DFT results

Within SevenNet-0 (machine-learned potential), MoCu₃Al₆ (space group P3m1, no. 156) is found to have a shear modulus (Hill average) of 9.06 GPa, a Young's modulus (Hill average) of 26.36 GPa, an elastic constant C11 of 103.9 GPa, an elastic constant C12 of 97.87 GPa, an elastic constant C13 of 82.27 GPa and an elastic constant C33 of 162.3 GPa.

La₂Pt₃Zn₃ (space group Amm2, no. 38) was studied in MACE-MPA-0 (machine-learned potential), where its shear modulus (Hill average) equals 23.04 GPa, its Young's modulus (Hill average) equals 62.80 GPa, its Poisson's ratio (Hill average) equals 0.363, its longitudinal speed of sound in a polycrystal equals 3.175 km/s, its transverse speed of sound in a polycrystal equals 1.473 km/s and its elastic Debye temperature equals 179.8 K.

RbInHf2O6 (space group P4/mmm) was studied in PBEsol, where its shear modulus (Hill average) equals 77.20 GPa, its Young's modulus (Hill average) equals 196.9 GPa, its elastic constant C11 equals 275.9 GPa, its elastic constant C12 equals 94.30 GPa and its elastic constant C13 equals 48.32 GPa.

Experiment gives CdSe (P63mc) a shear modulus of 15.3 GPa, a Young's modulus of 42.17 GPa (polycrystal, 295 K, from pulse-echo speeds of sound) and a Poisson's ratio of 0.37. CdSe (space group P6₃/mmc, no. 194) was studied in r2SCAN+rVV10, where its shear modulus (Hill average) equals 14.28 GPa, its Young's modulus (Hill average) equals 39.52 GPa and its Poisson's ratio (Hill average) equals 0.383.

When NbO2 (tetragonal, I41/a) is measured, the shear modulus is 97.19 GPa (296 K, Hill average from single-crystal constants, ultrasonic pulse), the Poisson's ratio is 0.318 (298 K, Hill average from single-crystal constants, ultrasonic pulse), the longitudinal speed of sound is 7.832 km/s (296 K, Hill average from single-crystal constants, ultrasonic pulse) and the transverse speed of sound is 4.041 km/s (296 K, Hill average from single-crystal constants, ultrasonic pulse). Within SevenNet-l3i5 (machine-learned potential), NbO₂ (space group C2/m, no. 12) is found to have a shear modulus (Hill average) of 32.68 GPa, a Young's modulus (Hill average) of 89.73 GPa, an energy relative to the I41/a structure of 51.97 meV/atom, a Poisson's ratio (Hill average) of 0.373, a longitudinal speed of sound in a polycrystal of 5.722 km/s and a transverse speed of sound in a polycrystal of 2.576 km/s.

Within r2SCAN, BiAgSe₂ (space group P4̄2₁m, no. 113) is found to have a shear modulus (Hill average) of 17.04 GPa, a Young's modulus (Hill average) of 44.98 GPa, an elastic constant C11 of 74.67 GPa, an elastic constant C12 of 50.87 GPa and an elastic constant C13 of 35.36 GPa.

Al₆N₄PAs (space group P3m1, no. 156) was studied in SevenNet-0 (machine-learned potential) (remark: doubtful: it relaxed to a cell whose proportions differ from the given one's by over 8%), where its shear modulus (Hill average) equals 48.90 GPa, its Young's modulus (Hill average) equals 129.8 GPa, its elastic constant C11 equals 180.2 GPa, its elastic constant C12 equals 80.62 GPa, its elastic constant C13 equals 94.16 GPa and its elastic constant C33 equals 245.6 GPa.

Ga₃Al₅As₃Sb₅ (space group R3m, no. 160) was studied in PBEsol, where its shear modulus (Hill average) equals 31.44 GPa, its Young's modulus (Hill average) equals 79.85 GPa, its elastic constant C11 equals 103.7 GPa, its elastic constant C12 equals 38.32 GPa, its elastic constant C13 equals 30.43 GPa and its elastic constant C33 equals 115.1 GPa.

Within PET-OMat-S (machine-learned potential), InGa5PSb5 (space group P3m1) is found to have a shear modulus (Hill average) of 25.81 GPa, a Young's modulus (Hill average) of 64.79 GPa, an elastic constant C11 of 80.50 GPa, an elastic constant C12 of 26.34 GPa, an elastic constant C13 of 22.52 GPa and an elastic constant C33 of 94.11 GPa.

Within PET-MAD-S 1.6 (machine-learned potential), Ag2TiN2 (space group P-3m1) is found to have a shear modulus (Hill average) of 55.51 GPa, a Young's modulus (Hill average) of 148.2 GPa, an elastic constant C11 of 263.9 GPa, an elastic constant C12 of 90.89 GPa, an elastic constant C13 of 104.1 GPa and an elastic constant C33 of 223.0 GPa.

Rh₂Ni₁₂CuAg (space group Cmmm, no. 65) was studied in SevenNet-0 (machine-learned potential), where its shear modulus (Hill average) equals 60.23 GPa, its Young's modulus (Hill average) equals 164.1 GPa, its Poisson's ratio (Hill average) equals 0.362, its longitudinal speed of sound in a polycrystal equals 5.409 km/s, its transverse speed of sound in a polycrystal equals 2.515 km/s and its elastic Debye temperature equals 370.5 K.

BaPbTe₂ (space group P4/mmm, no. 123) was studied in LDA, where its shear modulus (Hill average) equals 19.48 GPa, its Young's modulus (Hill average) equals 50.34 GPa, its elastic constant C11 equals 69.43 GPa, its elastic constant C12 equals 44.17 GPa and its elastic constant C13 equals 8.84 GPa.

Within MACE-MPA-0 (machine-learned potential), PbPd₆Bi (space group Cmmm, no. 65) (atomic ordering with Cmmm symmetry) is found to have a shear modulus (Hill average) of 38.89 GPa, a Young's modulus (Hill average) of 106.0 GPa, a highest zone-centre vibration of the computed cell of 156.0 cm⁻¹, an energy relative to the P4/mmm order of 2.711 meV/atom, a Poisson's ratio (Hill average) of 0.363 and a longitudinal speed of sound in a polycrystal of 3.828 km/s.

NiPbF₆ (space group R3̄, no. 148) was studied in PBEsol, where its shear modulus (Hill average) equals 25.12 GPa, its Young's modulus (Hill average) equals 58.82 GPa, its elastic constant C11 equals 53.62 GPa, its elastic constant C12 equals -1.21 GPa, its elastic constant C13 equals 29.10 GPa and its elastic constant C33 equals 80.79 GPa.

Within PBEsol, K₂MgCl₂I₂ (space group I4/mmm, no. 139) (under 1.5 GPa) is found to have a shear modulus (Hill average) of 11.83 GPa, a Young's modulus (Hill average) of 31.03 GPa, an elastic constant C11 of 53.91 GPa, an elastic constant C12 of 20.33 GPa and an elastic constant C13 of 13.38 GPa.

Within MACE-MPA-0 (machine-learned potential), BAl₄P₄As (space group I4̄, no. 82) is found to have a shear modulus (Hill average) of 43.80 GPa, a Young's modulus (Hill average) of 113.9 GPa, an elastic constant C11 of 142.4 GPa, an elastic constant C12 of 67.11 GPa, an elastic constant C13 of 74.48 GPa and an elastic constant C33 of 136.5 GPa.